DFT results

With r²SCAN, we obtain for the Ir-Ni-Ag compound IrNi4Ag [P3m1, #156] an elastic stiffness constant C13 of 110.5 GPa, an elastic stiffness constant C33 of 293.9 GPa, an elastic stiffness constant C44 of 46.63 GPa, a max. atomic spin moment m_s of 0.902 Bohr magnetons, a Hill-averaged Poisson ratio of 0.336 and a longitudinal acoustic velocity (polycrystalline average) of 4.905 km s⁻¹.
With vdW-DF-C09, we obtain for CsRbLi2Br4 [Imm2] (remark: doubtful) a reciprocal of the direction-averaged inverse hole effective mass of 1.039 m_e.
With HSE06, we obtain for ZnCdSbN3 [Cm, #8] a spectral reflectance at 589 nm of 20.96 %, a n at 589 nm of 2.626, an extinction coefficient at 589 nm of 0.378, a n at 193 nm of 2.160 and an extinction coefficient at 193 nm of 1.002.
Calculations on hafnium titanium selenide (HfTiSe4) [C2, #5] with HSE06+D3(BJ) (remark: doubtful: it includes the strain energy of another functional's geometry) yield a formation energy per atom of -1.4 eV atom⁻¹.
Calculations on the Mo-Cu compound MoCu3 [Pmmn, #59] with PBEsol yield a D_calc of 9.567 g/cc, a nearest-neighbor distance averaged over all atoms of 2.518 Å, a cell parameter a of 4.185 Å, a b of 5.402 Å, a c of 4.401 Å and an average distance from the Cu site to its 12 nearest neighbors of 2.600 Å.
With r²SCAN, we obtain for magnesium beryllium cadmium selenide (MgBeCd4Se6) [P3m1, #156] (fixed MgBeZn4Se6 cell) a nearest-neighbor distance averaged over all atoms of 2.398 Å and an average distance from the Cd site to its 4 nearest neighbors of 2.496 Å.
Calculations on CIAs [Pmmn, #59] with rev-vdW-DF2 yield an effective mass of electrons of 0.68 m_e.
With PBEsol, we obtain for HfZrSi4C6 [Cm, #8] (+1% (001) biaxial strain) a reciprocal of the direction-averaged inverse hole effective mass of 0.893 m_e, an E_strain of 1.832 meV atom⁻¹ and a ⟨σ_∥⟩ (tension positive) of 2.569 GPa.
Calculations on the Fe-Ru-Al compound FeRu3Al12 [Amm2, #38] (-2.25% equibiaxial strain in (001), other strain components zero) with SG4 yield an E_strain of 15.70 meV atom⁻¹ and a ⟨σ_∥⟩ (tension positive) of -6.957 GPa.
With HSE06, we obtain for sodium tantalum niobium oxide (Na4Ta3NbO12) [Im-3m, #229] a mean atomic volume of 12 Å^3/atom.
Calculations on Nb4CrCN4 [I4mm, #107] with PBEsol+DMFT yield a largest screened d-shell local moment in the paramagnetic phase of 2.138 Bohr magnetons and an instantaneous d-shell moment (maximum over sites) of 2.668 Bohr magnetons.
Calculations on rock-salt yttrium mononitride [Fm-3m, #225] (+1.6% (110) biaxial strain) with GW (G0W0@r2SCAN) yield a calculated bandgap of 0.8 eV. As measured, unstrained YN (Fm-3m) has a band gap of 1.5 eV.
With M06-HF, we obtain for cesium aluminum telluride (CsAlTe2) [Immm, #71] (at 8 GPa) a calculated minimum vertical band gap of 7.056 eV.
Calculations on Cd2Zn2S3Se [R3m] with Stillinger-Weber (force field) yield a lowest q = 0 optical phonon frequency ν_opt (minus sign if imaginary) of 63.05 1/cm.
With r²SCAN, we obtain for a freestanding sheet of tin niobium sulfide (Sn2NbS6) a vacuum work function of 5.8 eV.
Calculations on the Y-Pt-Pd-Al compound Y2Pt3PdAl2 [P3m1, #156] (uniaxial strain ε = -1.5% along [0001]) with MACE-MPA-0 (machine-learned potential) yield an E_strain of 1.894 meV atom⁻¹ and a uniaxial stress (tension positive) of -2.125 GPa.
With HSE06, we obtain for the Cu-Co-Sn compound Cu2CoSn [R3m, #160] (at 2.5 GPa) a calculated bandgap of 0.0 eV.
Calculations on Y2Ru2O7 [Fd-3m] (-1.5% uniaxial strain along [001]) with PBEsol+DMFT yield a largest screened d-shell local moment in the paramagnetic phase of 1.676 Bohr magnetons and an instantaneous d-shell moment (maximum over sites) of 2.076 Bohr magnetons.
With r2SCAN+rVV10, we obtain for boron phosphide [P6_3/mmc, #194] (+0.75% (0001) biaxial strain) a cell parameter a of 3.223 Å, a c of 7.901 Å, a D_calc of 1.952 g/cc, a nearest-neighbor distance averaged over all atoms of 1.861 Å, a shortest P–neighbor distance in the first coordination shell of 1.861 Å and a distance from P to its farthest first-shell neighbor of 1.861 Å. In experiments on unstrained BP (sphalerite, F-43m), the density is 2.9 g/cm³ (low-temperature form).
With HSE06, we obtain for sodium cadmium fluoride (NaCdF3) [R3c, #161] (uniaxial strain ε = -1% along [11-20]) a calculated bandgap of 5.5 eV.
With GFN1-xTB (tight binding), we obtain for ZrWMo2S8 [P-6m2] (remark: doubtful: it relaxed to a cell whose proportions differ from the given one's by over 8%) a bulk elastic modulus of 56 GPa.
Calculations on titanium palladium germanide (TiPdGe) [P-62m, #189] (uniaxial strain ε = +1% along [1-100]) with PBEsol yield a mean atomic volume of 15 Å^3/atom. Measurements on unstrained TiPdGe (P-62m) find a volume of 15.52 Å³/atom (293 K, diffraction).
Calculations on AlGaNAs [Pmm2, #25] (Pmm2 ordered phase, 67% dissimilar pairs) with LDA yield a near-Fermi-level density of states (DOS, window half-width ≈ 0.4 eV) of 0.147 states/eV per atom.
Calculations on Ca4Bi4O8IBr3 [Cm, #8] with HSE06 yield a calculated bandgap of 4.2 eV.